We ran DFT-r2SCAN on the neutral Bi vacancy in monoclinic BiTi3 in C2 (32-atom simulation cell, Ti-rich chemical potentials) and found that its defect formation energy is 1.9 eV.
We ran PET-OMat-S (machine-learned potential) on Mg4In2AsPN8 in Pm and found that its modulus of rigidity (Hill average) is 74.40 GPa, its polycrystalline Young's modulus (Hill) is 188.1 GPa, its highest Γ-point phonon frequency of the simulation cell is 848.8 cm^-1, its energy relative to the composition-weighted average of Mg2InPN4 and Mg2InAsN4 in their Pmn21 forms is 4.415 meV per atom, its Poisson's ratio (Voigt–Reuss–Hill average) is 0.264 and its polycrystalline longitudinal sound velocity is 7.218 km/s.
We ran BEEF-vdW on monoclinic Cs5H4Br in C2/m (remark: doubtful: it includes the strain energy of another functional's geometry) and found that its formation energy is -0.6 eV atom⁻¹.
When tetragonal Zn7PdCa2 in P-4m2 is calculated with r²SCAN+SOC (remark: doubtful), the N(E) within ~0.4 eV of EF is 0.373 states/eV per atom.
When orthorhombic NiCu3Sr4Ge2Si2 in Fmm2 is calculated with optPBE-vdW, the volume is 22 Å³ per atom.
We ran DFT-r2SCAN on the (10-10) surface plane of hexagonal Sn3Ru2Ti3 in P-62m (film thickness 12.6 Å) and found that its N(E) within ~0.2 eV of EF is 0.619 states/eV per atom.
When a Na dopant on a Ga site in wolframite-type TaGaO4 (1 out of 4) is calculated with DFT-r2SCAN, the lattice constant a is 4.609 Å, the unit-cell edge length b is 5.708 Å, the unit cell dimension c is 5.058 Å, the mean distance between the dopant and its 6 nearest neighbours is 2.245 Å and the atomic volume change ΔΩ/Ω0 is 4.613 %.
We ran rMS-RPBEl on a Si dopant on a Ga site in trigonal Sr3Ga3Ge2TaO14 in P321 (1 out of 6) (remark: doubtful: it includes the strain energy of another functional's geometry) and found that its ΔE_sub is -0.6 eV.
When tetragonal IrCeGe3 in I4mm is calculated with optPBE-vdW, the maximum atom-resolved spin moment is 0.676 Bohr magnetons. Experiment gives it an ordered moment of 0.62 μB (for Ce, 1.5 K, powder neutron diffraction).
We ran DFT (LDA) on an Ag dopant on a Hg site (site 2 of 2) in monoclinic Zn2Hg3Te5 in C2 (1 out of 9) (remark: doubtful: it includes the strain energy of another functional's geometry) and found that its ΔE_sub is 0.6 eV.
We ran HISS+SOC on a (110)-oriented slab of InAgLaSr (~8 Å thick, outermost In replaced by Ga) and found that its work function is 3.0 eV.
We ran TPSSh on orthorhombic CdSrH4F8 in F222 and found that its theoretical band-gap energy is 7.2 eV.